Calculated properties

cubic barium zirconate
functional: GW (G0W0@PBE)
calculated band gap: 4.60 eV
experiment: band gap 5.0 eV (perovskite, powder, optical spectroscopy)

B1 lead telluride, under uniaxial strain of +1.5% in the [001] direction
functional: HSE03
calculated band gap: 1.10 eV
experiment: unstrained PbTe (rock salt, Fm-3m): band gap 0.31 eV (300 K)